| Compound | Symmetry | Theory | Remark | Result | experiment |
|---|---|---|---|---|---|
| alpha-Fe | - | optB86b-vdW | - | spin magnetic moment of Fe 2.19 Bohr magnetons | ordered moment = 2.2 μB (for Fe, polarized neutron diffraction) |
| Heusler Pd2TiIn | - | vdW-DF3-opt2 | - | spin magnetic moment of Ti 0.00 Bohr magnetons | - |
| 1T-ZrS2 | P-3m1 | OFR2 | without LO-TO splitting | highest Γ-point phonon frequency 329 cm⁻¹ | highest zone-centre phonon = 335 cm⁻¹ (Raman at room temperature) |
| monoclinic TaNi3 | - | r2SCAN | - | volume per atom 12.1 Å3/atom | TaNi3 (Pmmn): volume = 12.34 Å³/atom (diffraction) |
| LaAl | Cmcm | revPBE | - | length of lattice vector a 9.547 angstrom; unit cell dimension b 7.821 angstrom; unit cell dimension c 5.810 angstrom | - |
| Pb3(B3O7)(NO3) | Pnma | HSE06+D3 | - | length of lattice vector a 10.285 angstrom; unit cell dimension b 7.926 angstrom; unit cell dimension c 11.060 angstrom | a = 10.348, b = 7.891, c = 11.212 Å (293 K, diffraction, on the paper's own axes) |
| NdB6 | Pm-3m | r²SCANh | - | length of lattice vector a 4.124 angstrom | a = 4.126 Å (260 K, X-ray diffraction) |
| Pd3Si | Pnma | PBE | - | ΔEf -0.61 eV/atom | formation enthalpy = -252.3 kJ/mol, or -0.65373 eV/atom |
| BaFeF4 | Cmc21 | PBE | - | length of lattice vector a 4.323 angstrom; unit cell dimension b 15.161 angstrom; unit cell dimension c 5.793 angstrom | a = 4.24 Å (on the paper's own axes) |
| CaTa4O11 | P6_322 | rev-vdW-DF2 | - | length of lattice vector a 6.237 angstrom; unit cell dimension c 12.340 angstrom | a = 6.217, c = 12.271 Å (X-ray diffraction) |
| zincblende CuI | - | PBE0 | - | ε(0) 6.5 | static permittivity = 6.5 |
| rocksalt RbF | Fm-3m | MACE-MPA-0 (a learned potential that was trained on PBE), at its own relaxed structure and not DFT's | - | volume per atom 23.4 Å3/atom | volume = 22.43 Å³/atom (diffraction) |
| rock-salt CsH | Fm-3m | revPBE+D3 | - | calculated minimum direct band gap 2.57 eV | band gap = 4.4 eV (at zero pressure) |
| AlV4S8 | F-43m | PBE | - | ΔEf -0.99 eV/atom | - |
| NiPS3 | C2/m | PBE+U | - | spin magnetic moment of Ni 1.57 Bohr magnetons | ordered moment = 1.05 μB (monoclinic layered honeycomb, for Ni, quoted from earlier experiment) |
| Pd2In3 | P-3m1 | rev-vdW-DF2 | - | volume per atom 20.2 Å3/atom | - |